C26H10F4S4 (P21/c): calculated and measured properties

Volume
- calculated, rVV10: 11.21 Å³/atom
- calculated, HSE06+D3(BJ): 11.37 Å³/atom
- calculated, rev-vdW-DF2: 11.19 Å³/atom
- calculated, r2SCAN+D3(BJ): 11.24 Å³/atom
- calculated, PET-MAD-S 1.6+D3(BJ) (machine-learned potential): 11.33 Å³/atom
- expt.: 11.46 Å³/atom (113 K, diffraction)